{"formula": "tetragonal Be4 Hg1 S5", "sg": "I-4m2", "xc": "r²SCAN", "mean atomic volume [Å³/atom]": 16.3}
{"formula": "orthorhombic Ni3 O4", "sg": "Cmmm", "xc": "PBEsol", "remark": "not the ground state; doubtful", "E_form [eV/atom]": -0.71}
{"formula": "tetragonal Al4 Mg1 Pd5", "sg": "P4/mmm", "xc": "r²SCAN", "E_form [eV/atom]": -0.88}
{"formula": "tetragonal zircon BiVO₄", "sg": "I4₁/amd", "case": "+4.5% strain along [001], no Poisson relaxation", "xc": "PBEsol+DMFT", "maximum PM-phase persistent d-shell moment [μB]": 0.000, "max. instantaneous d moment [μB]": 1.481}
{"formula": "KAg2VO4", "sg": "I-42m", "case": "at 2.5 GPa", "xc": "r²SCAN", "mean atomic volume [Å³/atom]": 14.6}
{"formula": "monoclinic P4 Sc1 Y4 Zr3", "sg": "C2/m", "xc": "MACE-MPA-0 (machine-learned potential)", "B0 [GPa]": 93}
{"formula": "Ag2ZnSnS4", "sg": "I-42m", "xc": "HSE06", "softest optical mode frequency at q = 0 (negative if unstable) [cm⁻¹]": 49.47}
{"formula": "tetragonal Cl4 Rb2 Zn1", "sg": "I4/mmm", "xc": "AM05", "softest optical mode frequency at q = 0 (negative if unstable) [cm⁻¹]": 52.06}
{"formula": "trigonal Au2 Ga1 In1 Zn1", "sg": "P3m1", "xc": "r²SCAN", "E_form [eV/atom]": -0.19}
{"formula": "2H-GaP", "case": "+0.8% [11-20] uniaxial strain", "xc": "DD-RSH-CAM", "calculated bandgap energy [eV]": 2.11, "experiment": "GaP (P63mc): band gap = 2.19 eV (nanostructure, film, 10 K, photoluminescence excitation)"}
{"formula": "Cu2SnCl6", "sg": "R3", "case": "+3% biaxial strain in the (0001) plane, other dimensions held", "xc": "RS-DDH", "calculated Eg^dir [eV]": 2.553}
{"formula": "monoclinic wolframite ScNbO₄", "case": "+1% [001] uniaxial strain", "xc": "r2SCAN+SOC", "energy relative to the unstrained structure [meV per atom]": 0.783, "uniaxial normal stress (compression negative) [GPa]": 2.168}
{"formula": "Al3B3As4Sb2", "sg": "P3m1", "case": "-0.75% biaxial strain in the (0001) plane", "xc": "SevenNet-l3i5+D3(BJ) (machine-learned potential)", "remark": "without LO-TO splitting", "highest phonon wavenumber at q = 0 (without LO–TO splitting) [cm⁻¹]": 713}
{"formula": "Ba2AgAuSb2", "sg": "Pc", "xc": "PET-MAD-S 1.6 (machine-learned potential)", "mean atomic volume [Å³/atom]": 31.8}
{"formula": "monoclinic Cd2 Cs4 S1 Se3", "sg": "Cm", "xc": "MACE-MPA-0 (machine-learned potential)", "B0 [GPa]": 16}
{"formula": "orthorhombic Au1 Bi1 Rb2", "sg": "Cmcm", "xc": "PET-OMat-S (machine-learned potential)", "remark": "without LO-TO splitting", "highest phonon wavenumber at q = 0 (without LO–TO splitting) [cm⁻¹]": 138}
{"formula": "monoclinic Nb1 Se4 W1", "sg": "Cm", "xc": "rVV10", "remark": "without LO-TO splitting", "highest phonon wavenumber at q = 0 (without LO–TO splitting) [cm⁻¹]": 281}
{"formula": "Y2GeO5", "sg": "Cmc21", "case": "-1% biaxial strain in the (001) plane", "xc": "r²SCAN", "longest Y bond length in the first coordination shell [angstrom]": 2.480, "strain perpendicular to the (001) plane [%]": 0.524}
{"formula": "rhombohedral Br3 Mo1", "sg": "R-3c", "xc": "HSE06", "remark": "not the ground state; without LO-TO splitting", "highest phonon wavenumber at q = 0 (without LO–TO splitting) [cm⁻¹]": 220}
{"formula": "tetragonal Mg1 Zn1 Zr1", "sg": "P4/nmm", "xc": "N12", "remark": "without LO-TO splitting", "highest phonon wavenumber at q = 0 (without LO–TO splitting) [cm⁻¹]": 293}
{"formula": "tetragonal Be2 Cd1 Hg1 S4", "sg": "I-4", "xc": "r²SCAN", "softest optical mode frequency at q = 0 (negative if unstable) [cm⁻¹]": 58.98, "mean κ_lat (T = 300 K) [W m-1 K-1]": 3.685, "κ_lat ⊥ c at 300 K [W m-1 K-1]": 3.961, "average κL at 300 K (isotopically pure) [W m-1 K-1]": 3.738}
{"formula": "Sc2GeO5", "sg": "Cmc21", "xc": "rigid-ion Morse (force field)", "softest optical mode frequency at q = 0 (negative if unstable) [cm⁻¹]": 115.1}
{"formula": "Ca2CdZn2Te5", "sg": "I-4m2", "xc": "HSE06", "C13 [GPa]": 30.79, "C33 [GPa]": 54.93, "C44 [GPa]": 2.15, "VRH Poisson's ratio": 0.422}
{"formula": "cubic ZnS", "case": "biaxial ε∥ = +1.6%, (110) plane", "xc": "HSE06", "calculated bandgap energy [eV]": 3.11, "experiment": "unstrained ZnS (sphalerite, F-43m): band gap = 3.6 eV (at Γ)"}